We ran r2SCAN+D3(BJ) on Sb4S5 (P2_1) and found that its calculated smallest direct gap is 1.776 eV.
When RuTi2 (Cmcm) is calculated with DFT (r2SCAN), the density of states within about 0.2 eV of the Fermi level is 0.725 states/eV per atom, the resistivity times mean free path, ρλ (mean over directions) is 12.18 10⁻¹⁶ Ω m² and the energy relative to the P4/mmm structure is -28.92 meV/atom.
We ran DSH on Sr2BaTe3 (P-3m1) and found that its calculated smallest direct gap is 3.554 eV.
When AlAu2NaF6 (R-3) (keeping the NaAg2AlF6 lattice) is calculated with DFT (PBEsol), the lowest optical phonon at the zone centre (negative if imaginary) is -46.68 cm⁻¹.
When RuTa5 (C2/m) (uniaxial strain ∥ [010]: +3%) is calculated with r2SCAN+D3(BJ)+SOC, the volume is 17.1 Å³ per atom.
When La2GaAl2Ge (P-6m2) (+1% biaxial strain in the (0001) plane) is calculated with DFT (r2SCAN), the volume is 24.4 Å³ per atom.
We ran MACE-MPA-0+D3(BJ) (machine-learned potential) on NiSr2BaO4 (C2/c) (under 5 GPa pressure) and found that its volume is 15.8 Å³ per atom.
When TlMgAs (P4/nmm) is calculated with N12-SX, the calculated smallest direct gap is 0.909 eV.
When GaPdCaSr (Amm2) is calculated with DFT (r2SCAN), the lattice constant a is 4.339 Å, the lattice constant b is 4.451 Å, the lattice constant c is 11.46 Å, the density is 4.559 g/cm³ and the mean distance to the nearest neighbour is 2.842 Å.
When InCuBe2Te4 (I-42m) (keeping the Be2CuGaTe4 lattice) is calculated with DD-r2SCANH, the calculated band gap is 1.61 eV.
When Al3Ta5ZrC3 (Cm) is calculated with DFT (PBEsol), the volume is 14.5 Å³ per atom.
When MnP-type NiSi (uniaxial strain ∥ [100]: -1%) is calculated with hybrid DFT (HSE06), the density of states within about 0.2 eV of the Fermi level is 0.198 states/eV per atom, the energy relative to the unstrained cell is 0.644 meV/atom and the uniaxial stress, positive in tension is -1.273 GPa.
We ran PET-OMat-S (machine-learned potential) on In3GaSb4 (R-3m) and found that its volume is 27.7 Å³ per atom.
When AlCoIrTa (R3m) (-3% (110) biaxial strain) is calculated with DFT-LDA, the largest spin moment on one atom is 1.034 μB.
When Ni2YSi2 (I4/mmm) (-1% (110) biaxial strain) is calculated with OFR2, the volume is 14.5 Å³ per atom. When unstrained Ni2YSi2 (I4/mmm) is measured, the volume is 14.97 Å³/atom (diffraction).
When α-V2Zn2O7 (C2/c) (+1% (001) biaxial strain) is calculated with r2SCAN0, the calculated band gap is 5.11 eV.
We ran DFT (PBEsol) on Ga2Zn2Al2Sr (R-3m) and found that its formation energy is -0.20 eV per atom.
We ran DFT (r2SCAN) on SnAg2Sb (R-3m) (remark: doubtful: it relaxed to a cell whose proportions differ from the given one's by over 8%) and found that its lowest optical phonon at the zone centre (negative if imaginary) is 57.53 cm⁻¹.
When NbGaO4 (F-43m) is calculated with mBEEF, the formation energy is -2.59 eV per atom.
When ordered GaP0.75Sb0.25 (Amm2) is calculated with optB86b-vdW (remark: doubtful: it includes the strain energy of another functional's geometry), the formation energy is -0.27 eV per atom.
We ran DFT (r2SCAN) on BiIn6SbTe4 (C2/m) and found that its density of states within about 0.4 eV of the Fermi level is 0.319 states/eV per atom and its highest zone-centre vibration of the computed cell is 123.7 cm⁻¹.
When ordered AlAs0.4P0.6 (R3m) is calculated with GFN1-xTB (tight binding), the volume is 21.5 Å³ per atom.
When BiCaSe3 (C2/m) is calculated with PET-OMAD-S (machine-learned potential), the volume is 30.0 Å³ per atom.
When PbCdRhIr (F-43m) is calculated with PET-OMat-S (machine-learned potential) (remark: without LO-TO splitting), the highest zone-center phonon frequency is 149 cm⁻¹.